ScNO4 [I41/amd] | DFT (LDA) | volume: 9.1 Å³ per atom
MgZnO2 [P3m1], -1.2% biaxial strain in the (0001) plane | DFT-PBEsol | volume: 11.7 Å³ per atom
Hf3MoN2 [Imm2] | MACE-MPA-0 (machine-learned potential) | volume: 14.8 Å³ per atom
MgZn3O4 [Cm] | rigid-ion Morse (force field) | volume: 11.7 Å³ per atom
ordered Zr0.25Ti0.75N [Cmmm, no. 65], -0.8% biaxial strain parallel to (001) | DFT-PBE | volume: 10.2 Å³ per atom
CaF2 [Fm-3m] | RPBE | volume: 14.7 Å³ per atom; vs experimental value: volume = 13.59 Å³/atom (diffraction)
C1 Mo2 N1 Ti4 [P-3m1, no. 164] | DFT-PBE | volume: 13.4 Å³ per atom
Hf2Mo3C5 [R-3m], +3% biaxial strain in the (0001) plane | DFT-PBEsol | volume: 11.1 Å³ per atom
Al2 O6 Pb1 Zr1 [P4/mmm, no. 123], at p = 16 GPa | PET-OMAD-S (machine-learned potential) | volume: 9.5 Å³ per atom
Al2 Ga3 In1 N6 [P3m1, no. 156] | PET-MAD-S 1.6 (machine-learned potential) | volume: 11.7 Å³ per atom
Co1 Fe1 [Cmmm, no. 65] | PET-OMat-S (machine-learned potential) | volume: 11.4 Å³ per atom; vs experimental value: Co1 Fe1 (Pm-3m): volume = 11.66 Å³/atom (diffraction)
In3 Ta2 [P4/m, no. 83] | DFT-r2SCAN | volume: 19.9 Å³ per atom
Ir1 O5 W1 [Amm2, no. 38], -0.8% biaxial strain parallel to (001) | DFT-PBE | volume: 13.2 Å³ per atom
B2 ScRu, at p = 6 GPa | SevenNet-0 (machine-learned potential) | volume: 16.0 Å³ per atom; vs experimental value: ScRu (Pm-3m) at ambient pressure: volume = 16.43 Å³/atom (diffraction)
ordered Ge1.5Si1.5N4 [C2, no. 5], [100] axis strained uniaxially by +0.5% | PET-MAD-S 1.6 (machine-learned potential) | volume: 10.4 Å³ per atom
antifluorite magnesium plumbide, at p = 4.5 GPa | DFT-PBEsol | volume: 24.2 Å³ per atom; vs experimental value: Mg2Pb (Fm-3m) at ambient pressure: volume = 26.62 Å³/atom (diffraction)
Ca2Sc2CAs2 [P-6m2], +1.2% uniaxial strain along [0001] | PET-MAD-S 1.6 (machine-learned potential) | volume: 23.5 Å³ per atom
Ge2 O8 Si1 Zr1 [Cmmm, no. 65], -0.8% biaxial strain parallel to (001) | PET-MAD-S 1.6+D3(BJ) (machine-learned potential) | volume: 9.6 Å³ per atom
Al2 N1 P1 [P3m1, no. 156] | DFT-PBE | volume: 15.3 Å³ per atom
ordered Hf0.5Ti0.5O2 [C2, no. 5], -2% biaxial strain parallel to (001) | PET-OMat-S (machine-learned potential) | volume: 12.8 Å³ per atom
Pt [Fm-3m], at 10 GPa | DFT-PBE | volume: 15.0 Å³ per atom; vs experimental value: Pt (Fm-3m) at ambient pressure: volume = 15.08 Å³/atom (diffraction)
As4 Cd2 Sb1 V1 [Pmm2, no. 25] | DFT-r2SCAN | volume: 27.0 Å³ per atom
Ba3ZrHf2O9 [P4/mmm] | SevenNet-l3i5 (machine-learned potential) | volume: 15.0 Å³ per atom
Ge1 Mo1 Si1 [P4/mmm, no. 123], +0.75% biaxial strain parallel to (001) | MACE-MPA-0 (machine-learned potential) | volume: 14.7 Å³ per atom
CdSnO3 [Pnma] | DFT-r2SCAN | volume: 12.2 Å³ per atom
Al4 Ir2 Ni1 Pt1 [Pm, no. 6] | DFT-PBEsol | volume: 13.6 Å³ per atom
vacancy-ordered double perovskite Cs2PbCl6 [Fm-3m], at 3 GPa | DFT-PBE | volume: 28.9 Å³ per atom; vs experimental value: Cs2PbCl6 (Fm-3m) at ambient pressure: volume = 31.38 Å³/atom (diffraction)
KI [Pm-3m] | SevenNet-l3i5+D3(BJ) (machine-learned potential) | volume: 38.2 Å³ per atom; vs experimental value: KI (Fm-3m): volume = 44.09 Å³/atom (diffraction)
silicon-XII, +2% biaxial strain parallel to (0001) | SCC-DFTB (tight binding) | volume: 18.6 Å³ per atom; vs experimental value: unstrained Si (Fd-3m): volume = 20.02 Å³/atom (diffraction)
ordered Sn0.5Ge0.5S0.5Se0.5 [R3m, no. 160] | MACE-MPA-0 (machine-learned potential) | volume: 24.6 Å³ per atom
B6 Co1 Fe3 Ni2 [Amm2, no. 38] | MACE-MPA-0 (machine-learned potential) | volume: 7.8 Å³ per atom
C1 O1 Sc2 [R-3m, no. 166] | DFT-PBEsol | volume: 11.7 Å³ per atom